Compound & Symmetry & System & Theory & Result & measured \\
\hline
KLuO2 & P63/mmc & - & HSE06 & computed widest gap near the Fermi level 5.536 eV; computed gap between filled and empty levels 5.536 eV & - \\
chalcopyrite AgAlSe2 & - & - & LDA & computed widest gap near the Fermi level 1.230 eV; computed gap between filled and empty levels 1.230 eV & band gap 2.55 eV (chalcopyrite) \\
ordered Cd0.75Zn0.25Se0.25Te0.75 & Pmm2 & sulfur substituting for tellurium (S_{Te}) (next to 3 Cd and 1 Zn), site fraction 1/12 & HSE06 & computed widest gap near the Fermi level 1.495 eV; computed gap between filled and empty levels 1.495 eV & - \\
Cd2HgS2Se & I-4m2 & bromine substituting for sulfur (Br_{S}), site fraction 1/10 & PBEsol & computed widest gap near the Fermi level 0.297 eV; computed gap between filled and empty levels 0.000 eV & - \\
ordered In0.5Ga0.5P0.875As0.125 & Cm & magnesium substituting for indium (Mg_{In}) (site 3 of 4), 25% Mg-doped & mTASK & computed widest gap near the Fermi level 1.771 eV; computed gap between filled and empty levels 0.000 eV & - \\
BaPb2S3 & P-3m1 & phosphorus substituting for sulfur (P_{S}) (next to 3 Ba and 3 Pb), 3.7% P-doped & N12 & computed widest gap near the Fermi level 1.278 eV; computed gap between filled and empty levels 0.000 eV & - \\
zinc-blende ZnS & F-43m & tellurium substituting for sulfur (Te_{S}), site fraction 1/16 & SCAN & computed widest gap near the Fermi level 2.391 eV; computed gap between filled and empty levels 2.391 eV & undoped ZnS (β, zincblende, F-43m): band gap 3.84 eV \\
hexagonal InGaO3 & - & - & AM05 & computed widest gap near the Fermi level 1.633 eV; computed gap between filled and empty levels 1.633 eV & InGaO3 (β-Ga2O3 type, C2/m): band gap 3.3 eV (approximate) \\
Cu2CdSiS3Se & Cm & - & PBEsol & computed widest gap near the Fermi level 0.880 eV; computed gap between filled and empty levels 0.880 eV & - \\
CuAlTe2 & I-42d & - & AK13 & computed widest gap near the Fermi level 2.047 eV; computed gap between filled and empty levels 2.047 eV & band gap 2.06 eV (approximate) \\
NaCuClI & P3m1 & - & HSE06 & computed widest gap near the Fermi level 3.009 eV; computed gap between filled and empty levels 3.009 eV & - \\
K2Pb2O3 & I213 & neutral potassium vacancy (V_{K}), 28-atom simulation cell & HSE06 & computed widest gap near the Fermi level 2.301 eV; computed gap between filled and empty levels 0.000 eV & - \\
Sr3Ti2SnO9 & P-3m1 & - & DD-r2SCANH & computed widest gap near the Fermi level 4.818 eV; computed gap between filled and empty levels 4.818 eV & - \\
SrV2O6 & C2/m & K substituting for Sr, 1 in 6 & HSE06 & computed widest gap near the Fermi level 3.213 eV; computed gap between filled and empty levels 0.061 eV; net spin moment of the cell 1 μB; largest spin moment on one atom 0.242 μB & - \\
cubic Hf3N4 & I-43d & - & DSH & computed widest gap near the Fermi level 1.950 eV; computed gap between filled and empty levels 1.950 eV & band gap 2.05 eV (soft X-ray absorption and emission spectroscopy) \\
Ag2HgSnS2Se2 & C2 & Te substituting for Se, 1 in 8 & PBE0 & computed widest gap near the Fermi level 1.238 eV; computed gap between filled and empty levels 1.238 eV & - \\